Calculations on hexagonal GdSi<sub>2</sub> with r2SCAN yield a bulk modulus of 88 GPa.
Calculations on LaAcMo<sub>2</sub>N<sub>6</sub> (Pc) with r2SCAN+D4 yield a magnetic moment of 0.00 μB/atom.
With r2SCAN, we obtain for Sc<sub>4</sub>FeCoSi<sub>4</sub> (Cm) a density of 4.17 g/cm³, a cohesive energy of 5.19 eV/atom and a states at Fermi level of 0.555 per eV per atom.
With PBE, we obtain for LuCuSn (F-43m) a magnetic moment of 0.00 μB/atom.
With r2SCAN, we obtain for TiNiAs (Pnma) a magnetic moment of 0.00 μB/atom.
Calculations on Ba<sub>2</sub>RuPo<sub>6</sub> (Fm-3m) with r2SCAN+rVV10 yield a calculated band gap of 0.00 eV.
With r2SCAN+rVV10, we obtain for CdI2-type MnO<sub>2</sub> a magnetic moment of 0.00 μB/atom.
Calculations on Ti<sub>2</sub>SiO<sub>5</sub> (I4<sub>1</sub>/amd) (gap: HSE06, wavelength: 589, thickness: 500) with r2SCAN+U with independent particles and HSE06's gap, at long wavelengths yield a long-wave refractive index by independent particles of 1.97 and a long-wave birefringence by independent particles of 0.133.
With r2SCAN+rVV10, we obtain for Co<sub>4</sub>S<sub>15</sub> (Pm) a volume of 18.9 Å³/atom.
With r2SCAN+U+V, we obtain for Rb<sub>2</sub>TlFeF<sub>6</sub> (Fm-3m) (element: Fe) a mean U by linear response in r2SCAN of 4.71 eV and a mean V to the ligands by linear response in r2SCAN of 1.35 eV.
Calculations on Cs<sub>2</sub>La<sub>3</sub>YCl<sub>14</sub> (Cmcm) with r2SCAN yield a density of 3.51 g/cm³, an energy above competing phases of 47 meV/atom and a cohesive energy of 4.42 eV/atom.
With r2SCAN, we obtain for calcite-type CrBO<sub>3</sub> a volume of 8.7 Å³/atom. In experiments on CrBO3 (R-3c), the volume is 8.59 Å³/atom (diffraction).
With r2SCAN+rVV10, we obtain for CuCl4 (P-1) a magnetic moment of 0.00 μB/atom.
Calculations on Ca<sub>4</sub>NiO<sub>5</sub> (R-3m) with r2SCAN+U yield a magnetic moment of 0.00 μB/atom.
With r2SCAN+rVV10, we obtain for rhombohedral GeTe a density of 6.12 g/cm³, an energy above competing phases of 24 meV/atom and a cohesive energy of 3.33 eV/atom. In the lab, it shows a density of 6.29 g/cm³ (rhombohedral, low-temperature, x-ray density) and a cohesive energy of 3.05 eV per atom (heats of formation).
With PBE0, we obtain for layered perovskite K<sub>2</sub>ZnF<sub>4</sub> a calculated band gap of 7.49 eV.
With HSE06, we obtain for RbMg<sub>2</sub>Zn<sub>2</sub>As<sub>3</sub> (R-3m) a calculated band gap of 1.36 eV.
With PBE, we obtain for CrSnF4 (R3) a magnetic moment of 0.67 μB/atom.
With r2SCAN+U, we obtain for RbTlCrF<sub>4</sub> (I-4m2) a calculated band gap of 1.85 eV.
Calculations on CrOsO<sub>4</sub> (P-42<sub>1</sub>m) with r2SCAN+U yield a largest atomic moment of 2.34 μB, a magnetisation of 0.00 T and a size of the spin polarisation at Fermi level of 0.0 %.
Calculations on K<sub>2</sub>CuVS<sub>4</sub> (Fddd) with r2SCAN+rVV10 yield an energy given off on taking up O2 of 4.66 eV per molecule and a mass that the first step takes up as O2 of 12.9 %.
With PBE, we obtain for Gd<sub>3</sub>Bi<sub>3</sub>O<sub>8</sub>Cl<sub>2</sub> (P4mm) a density of 7.67 g/cm³, an energy above competing phases of 18 meV/atom and a cohesive energy of 5.21 eV/atom.
With r2SCAN, we obtain for Rh4Si5 (P21/m) a magnetic moment of 0.00 μB/atom.
Calculations on TiHg (P4/mmm) (no spin) with r2SCAN yield a volume of 18.3 Å³/atom. Experimentally, TiHg (P4/mmm) has a volume of 18.29 Å³/atom (diffraction).